## ordered W<sub>0.5</sub>Mo<sub>0.5</sub>Ru<sub>3</sub> (P-6m2), +1% uniaxial deformation along [0001]
DFT-PBE results
D(E) averaged from about 0.2 eV below to about 0.2 eV above E<sub>F</sub>: 1.059 states/eV per atom
E(ε) − E(0): 2.116 meV per atom
applied uniaxial stress (σ > 0 for tension): 4.934 GPa

## CsTlSnF<sub>6</sub> (P3m1)
HSE06@PBE results
calculated band gap: 6.32 eV

## In<sub>3</sub>Ga<sub>2</sub>AlSb<sub>6</sub> (Cm)
DFT-PBEsol results
calculated band gap: 0.00 eV

## elpasolite Cs2NaYBr6 (Fm-3m)
PBE+SOC results
remark: without LO-TO splitting
highest phonon wavenumber at q = 0 (without LO–TO splitting): 187 cm^-1

## FePdNi<sub>2</sub> (Pmm2)
DFT-PBEsol results
D(E) averaged from about 0.2 eV below to about 0.2 eV above E<sub>F</sub>: 0.793 states/eV per atom
spin polarization P close to the Fermi level: -62.67 %
largest on-site spin moment: 3.040 μ_B

## PbSiC<sub>2</sub> (P3m1)
MACE-MPA-0 (machine-learned potential) results
C<sub>44</sub>: 34.87 GPa

## Mo (Im-3m)
TPSS results
D(E) averaged from about 0.2 eV below to about 0.2 eV above E<sub>F</sub>: 0.608 states/eV per atom
average Fermi velocity: 7.862 10⁵ m/s

## In<sub>2</sub>Ga<sub>2</sub>Al<sub>3</sub>As<sub>7</sub> (I-4m2)
DFT-PBEsol results
electron effective mass: 0.05 m0

## SrCr<sub>2</sub>As<sub>2</sub> (I4/mmm), +1.2% uniaxial deformation along [001]
DFT-r2SCAN results
remark: doubtful: it relaxed to a cell whose proportions differ from the given one's by over 8%
D(E) averaged from about 0.2 eV below to about 0.2 eV above E<sub>F</sub>: 0.667 states/eV per atom
largest on-site spin moment: 3.418 μ_B
E(ε) − E(0): 0.141 meV per atom
applied uniaxial stress (σ > 0 for tension): 0.091 GPa
measured: unstrained SrCr2As2 (I4/mmm): ordered moment = 1.9 μB (polycrystal, for Cr, 12 K, neutron powder diffraction)

## Hf<sub>2</sub>ZrSnO<sub>8</sub> (Pmm2)
RPBE results
remark: doubtful: it includes the strain energy of another functional's geometry
ΔE<sub>f</sub>: -2.70 eV/atom

## Ni4N (Pm-3m)
DFT-PBEsol results
volume per atom: 9.9 Å^3/atom

## Co2NiCu (I4/mmm)
MACE-MPA-0 (machine-learned potential) results
ΔE<sub>f</sub>: 0.10 eV/atom